Pt3 Se4 Te2, ultrathin sheet, both in-plane lattice constants changed by +1% / DFT (PBE) / calculated band gap Eg: 0.00 eV
InScO3 (space group P3m1), on the lattice of YScO3 / PBE0 / calculated band gap Eg: 3.65 eV
As5 Ga1 In5 N1 (space group Cm), uniaxial strain ε = -1.5% along [001] / DFT-LDA / calculated band gap Eg: 0.00 eV
NiPSe3 (space group C2/m), on the lattice of NiPS3 / DFT (PBE) / calculated band gap Eg: 0.00 eV
Nb1 O6 Pb2 Sc1 (space group Pmm2), biaxially strained by -1.5% in the (010) plane / DFT (PBE) / calculated band gap Eg: 2.39 eV [observed: unstrained Nb1 O6 Pb2 Sc1 (alloy, Pm-3m): band gap = 3.2 eV (optical absorption edge)]
Cr1 Se2 (space group P-3m1), uniaxial strain ε = +2% along [11-20] / DFT-LDA / calculated band gap Eg: 0.00 eV [observed: Cr1 Se2 (1H (trigonal prismatic) monolayer, P63/mmc): band gap = 0.75 eV (monolayer, film, nanostructure, scanning tunneling spectroscopy)]
Al2 Zr1 (space group Fd-3m) / DFT (PBEsol) / calculated band gap Eg: 0.00 eV [observed: Al2 Zr1 (P63/mmc): band gap = 0 eV (a metal, no gap)]
H1 I2 Na3 (space group P4/mmm) / HSE06@PBE / calculated band gap Eg: 4.63 eV
KLaZr2O6 (space group P4/mmm) / r2SCAN meta-GGA / calculated band gap Eg: 3.59 eV
ordered Sn0.5Ge0.5Pb2 (space group P3m1), pressure: 1 GPa / MS2 / calculated band gap Eg: 0.00 eV
Sr2ZrTiO6 (space group P4/mmm), at 4 GPa / HSE03 / calculated band gap Eg: 3.17 eV
WMo2 (space group C2/m), +1.8% shear strain between [010] and [001] / r2SCAN meta-GGA / calculated band gap Eg: 0.00 eV
WMo3S6Se2 (space group Pm), -0.5% uniaxial strain along [010] / r2SCAN+D3(BJ) / calculated band gap Eg: 0.98 eV
ordered W0.25Mo0.75Se2 (space group P-6m2) / HSE06@PBE / calculated band gap Eg: 1.29 eV
ordered RbBr0.5I0.5 (space group P4/mmm) / DFT-LDA / calculated band gap Eg: 2.88 eV
RbO3Cl (space group R3m), +1.6% uniaxial strain along [1-100], other dimensions held / PBEsol+D3(BJ) / calculated band gap Eg: 5.43 eV
S1 Se1 Zr1, ultrathin sheet / HSE06@PBE / calculated band gap Eg: 1.65 eV
TaWMo2Ge4Si4 (space group Imm2) / DFT (PBE) / calculated band gap Eg: 0.00 eV
Mo2 N1 (space group R-3m) / SCAN / calculated band gap Eg: 0.00 eV [observed: Mo2 N1 (phase not stated): band gap = 0 eV (a metal, no gap)]
Mo1 Se2, ultrathin sheet / HSE06@PBE (remark: doubtful: the step to a band edge, which was taken from another method's bands, may not hold here) / calculated band gap Eg: 2.14 eV
ordered W0.5Mo0.5SSe, ultrathin sheet / GFN1-xTB (tight binding) / calculated band gap Eg: 1.72 eV
MgZnO2 (space group C2/m), -1.5% biaxial strain in the (001) plane / DFT (PBEsol) / calculated band gap Eg: 2.23 eV [observed: MgZnO2 (alloy, P63mc): band gap = 4.5 eV (film)]
ordered In0.375Ga0.5Al0.125Te (space group P3m1) / r2SCAN+D3(BJ) / calculated band gap Eg: 0.52 eV
Al1 Ga1 In1 P3 (space group Imm2), biaxially strained by -2% in the (001) plane / PBE0@PBE / calculated band gap Eg: 2.73 eV